Calculated properties

When O4PoTe (space group Ima2) is calculated with r2SCAN+rVV10, the volume is 16.0 Å³/atom.
When AgBHg2S4 (space group I-42m) is calculated with DFT-r2SCAN, the volume is 20.9 Å³/atom.
When Nd2Ni2In (space group Cmmm) is calculated with DFT-r2SCAN, the volume is 22.0 Å³/atom.
When NaNb4Ta12Te2W5 (space group P4/mmm) is calculated with DFT-r2SCAN, the volume is 18.3 Å³/atom.
We ran r2SCAN+rVV10 on CuInMgTe3 (space group Cm) and found that its volume is 31.0 Å³/atom.
When Na2S6Sc5 (space group R-3m) is calculated with r2SCAN+rVV10, the volume is 19.8 Å³/atom.
When NbRuAs (space group F-43m) is calculated with HSEsol, the volume is 16.8 Å³/atom.
When WO3 (space group Pnma) is calculated with HSE06+D3, the volume is 12.5 Å³/atom. In the lab, WO3 (P21/c) shows a volume of 13.24 Å³/atom (diffraction).
We ran DFT-r2SCAN on CGeLa3 (space group Pnma) and found that its volume is 25.6 Å³/atom.
When BCuF6 (space group P21/c) is calculated with r2SCAN+rVV10, the volume is 11.1 Å³/atom.
We ran DFT-r2SCAN on LiO2Ta (space group R-3m) and found that its volume is 9.6 Å³/atom.
We ran DFT-HSE06 on O6V5 (space group Cm) and found that its volume is 10.2 Å³/atom.
We ran r2SCAN+rVV10 on HfS2SeSn (space group Pnma) and found that its volume is 24.6 Å³/atom.
We ran DFT-HSE06 on GeMg2NiZn2 (space group C2/m) and found that its volume is 15.7 Å³/atom.
We ran DFT-r2SCAN on B3CsMg4N6 (space group Immm) and found that its volume is 14.9 Å³/atom.
We ran DFT-r2SCAN on SeSn2Te2 (space group R-3m) and found that its volume is 30.9 Å³/atom.
We ran DFT-r2SCAN on CaCuGe3 (space group Pm-3n) and found that its volume is 19.1 Å³/atom.
We ran DFT-r2SCAN on CaGe3Pr (space group Cmcm) and found that its volume is 24.0 Å³/atom.
We ran DFT-r2SCAN on CNb2Se2 (space group R-3m) and found that its volume is 17.8 Å³/atom.
We ran DFT-r2SCAN on B8In2Ti5 (space group P-6m2) and found that its volume is 11.0 Å³/atom.
When In10Ga4Se21 (space group P31c) is calculated with r2SCAN+rVV10, the volume is 27.2 Å³/atom.
When O8PdSn3 (space group Cmmm) is calculated with r2SCAN+rVV10, the volume is 11.7 Å³/atom.
We ran DFT-r2SCAN on C8Cl6Hf6KN7Sc12 (space group P31m) and found that its volume is 15.1 Å³/atom.
We ran HSEsol on Ag7Cl42Cs14In6Tl (space group R-3) and found that its volume is 28.2 Å³/atom.